First-principles data

At the r2SCAN level, SrSiO3 (R-3) shows a volume per atom of 12 Å³/atom. In experiments on SrSiO3 (C2/c), the volume is 14.92 Å³/atom (293 K, diffraction).
According to PET-MAD-S 1.6 (machine-learned potential), ordered Cs₀.₅K₀.₅Br (#166) (at 2 GPa) has a volume per atom of 37 Å³/atom.
According to r2SCAN, the Y-Ir-Ga compound YIr₂Ga₂ (#139) has an E_form of -0.8 eV per atom.
At the PBEsol level, ZrSi₂CGe₂ (#44) ((100) biaxial strain, ε∥ = +3%, ε⊥ = 0) (remark: doubtful) shows an E(ε) − E(0) of 25.45 meV atom⁻¹.
According to HSE06, the Ti-Mo-Ni compound Ti₃MoNi₂ (#123) has a volume per atom of 14 Å³/atom.
According to PBEsol, SrWO₄ (strontium tungsten oxide) (#13) has an E_form of -2.7 eV per atom. Experiment gives SrWO4 (tetragonal, I41/a) a formation enthalpy of -1639.7 kJ/mol (298 K).
At the HSE06 level, PbSi₄C (#44) (-3.6% strain along the [010] axis, no transverse cell relaxation) shows a softest optical mode frequency at q = 0 (negative if unstable) of 61.14 cm^-1.
At the PET-OMAD-S (machine-learned potential) level, ordered Ge₀.₂₅Si₀.₇₅ (#160) shows a lattice thermal conductivity at 300 K, averaged over x, y and z of 62.17 W/mK, a phonon thermal conductivity perpendicular to the c-axis at 300 K of 66.09 W/mK, a c-axis lattice thermal conductivity at 300 K of 54.31 W/mK and a mean phonon thermal conductivity κph at 300 K, excluding phonon-isotope scattering of 69.49 W/mK. As measured, Ge0.25Si0.75 (alloy, amorphous) has a thermal conductivity of 0.76 W/(m K) (298 K, sputtered film, out-of-plane), a thermal conductivity of 0.76 W/(m K) (film, differential 3-omega) and a thermal conductivity of 0.76 W/(m K) (298 K, cross-plane, sputtered film).
At the PBEsol level, Ba₂CuZnGe₂ (barium copper zinc germanide) (#187) (in the Ba₂CuZnSn₂ lattice) shows an electrical resistivity at 300 K of 89 micro-ohm cm.
At the HSE06+D3(BJ) level, PtNO₂F₆ (#65) (at 4.5 GPa) shows a volume per atom of 12 Å³/atom.
According to PET-OMat-S (machine-learned potential), CaScGa (P63/mmc) has an elastic stiffness constant C44 of 41.83 GPa, a VRH Poisson's ratio of 0.207, a polycrystalline P-wave velocity of 5.005 km/s, a transverse elastic wave velocity in the polycrystal of 3.042 km/s and a Debye temperature ΘD from the average sound velocity of 346.6 K.
At the r2SCAN level, Cs₄SiCN₄ (#12) shows a volume per atom of 27 Å³/atom.
At the BEEF-vdW level, ScGaTe3 (Cmc21) shows a volume per atom of 34 Å³/atom.
At the PBEsol level, NbGaN2 (P3m1) shows a Debye temperature ΘD from the average sound velocity of 445.6 K.
According to r²SCAN+D3(BJ), Hf₂ZrS₄Te₂ (#156) (remark: without LO-TO splitting) has an ω_max(Γ) of 315 cm^-1.
At the BLYP level, the Ti-Co-Pt-Ga compound TiCoPtGa (#119) (at 8 GPa) (remark: without LO-TO splitting) shows an ω_max(Γ) of 264 cm^-1.
At the PET-OMat-S (machine-learned potential) level, ordered Hf₀.₅Ti₀.₅S₂ (#31) shows a volume per atom of 23 Å³/atom.
According to HSE06, the Nb-Mn-Al compound NbMnAl₂ (#44) has a computed energy gap of 0.5 eV.
At the PBEsol level, the Zr-Ir-Bi compound ZrIrBi (#216) shows a directional harmonic mean hole mass ⟨1/mh*⟩⁻¹ of 0.176 m₀, a GH of 61.39 GPa, a Young's modulus (Voigt–Reuss–Hill average) of 161.8 GPa, an elastic stiffness constant C11 of 231.2 GPa and an elastic stiffness constant C12 of 105.9 GPa.
At the PET-OMAD-S (machine-learned potential) level, In₂B₄As₃Bi₃ (#156) shows a volume per atom of 22 Å³/atom.
According to r2SCAN, the V-Mo-Ti compound V₂MoTi (#71) has a unit-cell parameter a of 4.358 angstrom, a lattice constant b of 4.353 angstrom, a c of 6.156 angstrom, a crystallographic density Dx of 6.989 g/cc, a mean nearest-neighbor separation of 2.665 angstrom and a mean bond length at the Ti site for 8-fold coordination of 2.666 angstrom.
According to MACE-MPA-0 (machine-learned potential), Rb5AgO2Te (P4/mmm) has a GH of 8.79 GPa, a Young's modulus (Voigt–Reuss–Hill average) of 22.98 GPa, an elastic stiffness constant C11 of 34.38 GPa, an elastic stiffness constant C12 of 8.56 GPa, an elastic stiffness constant C13 of 12.73 GPa and an elastic stiffness constant C33 of 44.24 GPa.
According to PBEsol+DMFT, beta-MoB (Cmcm) (+2.4% biaxial strain in the (100) plane) has a largest persistent d-electron local moment in the paramagnet of 0.060 μ_B, a largest instantaneous d-electron local moment of 1.722 μ_B and a quasiparticle mass enhancement of 1.091.
According to PBEsol, L10 NiFe ((110) biaxial strain, ε∥ = +1.5%, ε⊥ = 0) has an electronic density of states near the Fermi level (within about 0.2 eV) of 0.641 states/eV per atom, a Fermi velocity averaged over the Fermi surface of 4.492 10⁵ m/s, a spin polarization P close to the Fermi level of -38.33 %, a maximum local spin moment of 2.652 μ_B, an E(ε) − E(0) of 6.617 meV atom⁻¹ and an avg. in-plane stress (+ = tension) of 6.479 GPa. In the lab, unstrained Fe0.5Ni0.5 (alloy, Fm-3m) shows an ordered moment of 2.54 μB (single crystal, for Fe, 300 K, disordered, neutron scattering).
At the r2SCAN level, BaCuSnGe₂ (barium copper tin germanide) (#107) shows an E_form of -0.4 eV per atom.
At the HSE06 level, Nb2RuAl3 (P63/mmc) shows a computed energy gap of 0.0 eV.
According to LDA, La₂MnCoSi₆ (lanthanum manganese cobalt silicide) (#38) (ε_biax = -2.25% in the (001) plane) has an electronic density of states near the Fermi level (within about 0.2 eV) of 0.434 states/eV per atom.
At the PET-OMAD-S (machine-learned potential) level, In2Ga2NSb3 (P3m1) shows an incompressibility of 54 GPa.
According to LDA, SrCa2SnO (P4/mmm) (remark: without LO-TO splitting) has an ω_max(Γ) of 346 cm^-1.
According to vdW-DF2, the Ti-Mo compound Ti₅Mo (#123) has a volume per atom of 18 Å³/atom.
At the PBEsol level, PB₃O₆ (#5) shows an effective mass of electrons of 1.61 m₀.
At the PET-OMAD-S+D3(BJ) (machine-learned potential) level, BiN₂F₅ (#71) shows a softest optical mode frequency at q = 0 (negative if unstable) of 28.15 cm^-1.